The (010) facet of Bi$_5$InMg$_6$ (space group #2) (thickness t = 19.6 Å) was studied in HSE06, where its computed band gap equals 0.00 eV.
AlGaSSe$_2$ (space group #9) was studied in B3LYP, where its computed band gap equals 3.56 eV.
Within HSE06, Sn3SiGe (space group Imm2) is found to have a computed band gap of 0.00 eV.
Within r2SCAN-L, ordered BeSe$_{0.5}$Te$_{0.5}$ (space group #122) is found to have a computed band gap of 2.54 eV.
HgGeSe (space group #31) was studied in HSE06, where its computed band gap equals 0.00 eV.
Within HSEsol, the (010) facet of V$_5$TaC$_6$ (space group #12) (thickness t = 13.3 Å) is found to have a computed band gap of 0.00 eV.
BaCoSeSO8 (space group Cm) was studied in B3PW91, where its computed band gap equals 4.64 eV.
When AlNi3 (Pm-3m) is measured, the band gap is 0 eV (Cu3Au type, a metal, no gap). γ′-AlNi$_3$ (space group #221) was studied in r2SCAN, where its computed band gap equals 0.00 eV.
Within HSE06, Co$_2$RhMo (space group #156) is found to have a computed band gap of 0.00 eV.
Rb2VSe5 (space group C2) was studied in PBEsol+DMFT (remark: not the ground state), where its computed band gap equals 0.35 eV.
The (100) facet of AlIn$_2$Sb$_3$ (space group #59) (thickness t = 12.5 Å) was studied in LDA, where its computed band gap equals 0.00 eV.
Experiment gives bulk In0.75Ga0.25As (alloy, F-43m) a band gap of 0.57 eV (13 K, photoluminescence). The (11-20) facet of ordered In$_{0.75}$Ga$_{0.25}$As (space group #156) (thickness t = 4.2 Å) was studied in r2SCAN+D4, where its computed band gap equals 2.07 eV.